First-principles data

VS₂, nanosheet | PBE+D3(BJ) | ΔEf -0.89 eV per atom
Zn₂La [P6/mmm] | r²SCAN+SOC (remark: doubtful: it includes the strain energy of another functional's geometry) | ΔEf -0.37 eV per atom [expt.: Zn2La (Imma): formation enthalpy -0.3493 eV/atom (powder, 298 K, solution calorimetry in liquid tin)]
HgCuLi₂Sb₂ [P3m1], superlattice period 4 + 4 | DFT-PBEsol | ΔEf -0.28 eV per atom
GaIn₂P₃ [P3m1] | MACE-MPA-0 (machine-learned potential) | ΔEf -0.27 eV per atom